compound, space group, method, result, expt.
Na3Mg2NpO6, C2/m, DFT-r2SCAN, magnitude of the Np spin magnetic moment with spin-orbit coupling 1.69 Bohr magnetons; net μ_spin (SOC) 1.88 μB per formula unit, -
NpSn2Cl8, C2/m, r2SCAN+rVV10, average Np Bader charge 2.31 e; average Sn Bader charge 1.39 e; average Cl Bader charge -0.64 e, -
silica, Cc, DFT-HSE06, calculated min. direct gap 7.50 eV; calculated band-gap energy (incl. SOC) 7.50 eV, "SiO2 (P42/mnm): optical gap = 8.75 eV (single crystal, 290 K, optical absorption threshold); SiO2 (phase not stated): band gap = 9.0 eV (300 K)"
Tl9CmTe6, I4/m, r2SCAN+rVV10, Cm–Te nearest-neighbor distance 3.13 Å; distance between the nearest thallium and tellurium atoms 3.20 Å, -
Ni6InAs, P4/mmm, DFT-r2SCAN, average volume per atom 11.8 A^3/atom, -
SrCa3Mg3, Cmmm, DFT-r2SCAN, "bare conduction-electron plasma energy E_p 3.92 eV; minimum principal-axis bare plasma energy ħω_p,min 3.78 eV; energy of the lowest-lying plasmon 9.10 eV; LSPR quality factor −ε′/ε″ (λ = 633 nm) 1.4; solar absorptance α_s (opaque) 29 %; visible light transmittance of a 10 nm film 53 %", -
Ca3Mg2Ag6, Im-3m, DFT-r2SCAN, plasma frequency 4.35 eV; square root of the mean-square Fermi velocity 6.03 ×10⁵ m/s; ρ_0λ product 16.9 ×10⁻¹⁶ Ω m², -
AgGeS2, Pmn21, DFT-r2SCAN, elastic tensor component C44 20.1 GPa; elastic tensor component C55 13.9 GPa; elastic tensor component C66 9.6 GPa, -
W5Mo, Cmmm, DFT-r2SCAN, colour parameter L* 79; a* coordinate in CIELAB color space -2; b* value 3; C* (CIELAB color) 3, -
NiFeTa4O12, Cmmm, r2SCAN+U, average volume per atom 11.5 A^3/atom, -
CaLa3Y2Se6, C2/m, r2SCAN+rVV10, distance between the nearest yttrium and selenium atoms 2.88 Å; distance between the nearest calcium and selenium atoms 2.89 Å; distance between the nearest lanthanum and selenium atoms 3.04 Å, -
Ni11Ge2Te4, P4mm, r2SCAN+rVV10, distance between the nearest nickel and germanium atoms 2.46 Å; minimum Ni–Ni interatomic distance 2.46 Å; distance between the nearest nickel and tellurium atoms 2.47 Å, -